monoclinic intermetallic IrPt2Al2 [#12] by r²SCAN -> computed band gap 0.00 eV
tetragonal intermetallic MgHf2Ti [#123] by HISS+SOC -> computed band gap 0.00 eV
SiSn [P-6m2], at 3 GPa by HSE06 -> computed band gap 0.78 eV
hexagonal intermetallic Rh3Sn [#194], same cell size and shape as Ni3Sn by AM05 -> computed band gap 0.00 eV
tetragonal ZnCN2 [#122], -1.5% [110] uniaxial strain by r²SCAN -> computed band gap 3.88 eV [measured: unstrained ZnCN2 (I-42d): band gap = 4.32 eV (indirect gap)]
orthorhombic potassium aluminum phosphide K3AlP2 [#72], under biaxial strain of +2.4% in the (001) plane by HSE06 -> computed band gap 1.41 eV
NbRhSn half-Heusler by vdW-DF-cx -> computed band gap 0.63 eV
La2In3AgS8 [Imm2] by HSE06 -> computed band gap 1.00 eV